Calculated properties

When ZnS (zincblende, F-43m) is measured, the band gap is 3.68 eV (300 K). r²SCAN+D3(BJ) predicts that rock-salt zinc(II) sulfide [Fm3̄m, cubic] (remark: doubtful: the gap is so narrow that the bands may be crossed or inverted) has a computed smallest direct gap of 2.857 eV. PBEsol predicts that BST 50/50 [P4/mmm, tetragonal] has an average volume per atom of 12 Å3/atom. Experiment gives GaAs (F-43m) a volume of 22.59 Å³/atom (diffraction). PW91 gives gallium(III) arsenide [P6₃/mmc, hexagonal] an average volume per atom of 20 Å3/atom. r2SCAN predicts that alpha-Ti₃C₂Si ((0001) biaxial strain, ε∥ = +1.6%, ε⊥ = 0) has a N(E) within ~0.4 eV of EF of 0.311 states/eV per atom. PBE predicts that CrB-type YGe has a N(E) within ~0.2 eV of EF of 0.507 states/eV per atom and an average band velocity magnitude at EF of 4.571 10⁵ m/s. PBEsol gives CaMg5SnGeO2 [Amm2] a bulk modulus B of 72 GPa. Measurements on K2SiO3 (P21/c) find a volume of 16.80 Å³/atom (diffraction). PBE gives K2SiO3 [C2/c] an average volume per atom of 19 Å3/atom. PET-OMat-S (machine-learned potential) gives AlWCo₆ [P4/mmm, tetragonal] a C44 of 152.5 GPa, a Poisson's ratio νH in the Hill approximation of 0.276, a longitudinal wave velocity of the polycrystalline aggregate of 5.656 km/s, an isotropic aggregate VS of 3.147 km/s and a Debye temperature from elastic constants of 463.4 K. PET-OMAD-S (machine-learned potential) predicts that Mg₂HgSeTe₂ [I4̄m2, tetragonal] has a bulk modulus B of 39 GPa. MACE-MPA-0 (machine-learned potential) gives HfMo2CN2 [P-3m1] a bulk modulus B of 274 GPa. PET-MAD-S 1.6 (machine-learned potential) gives ε-elemental iron (+1% biaxial strain parallel to (0001)) an energy difference ΔE with respect to the unstrained lattice of 3.413 meV per atom and a mean in-plane stress σ∥ (positive = tensile) of 5.464 GPa. As measured, SiC (24-layer polytype, R3m) has a volume of 10.37 Å³/atom (diffraction). PW91 predicts that carborundum [P3m1, trigonal] has an average volume per atom of 11 Å3/atom.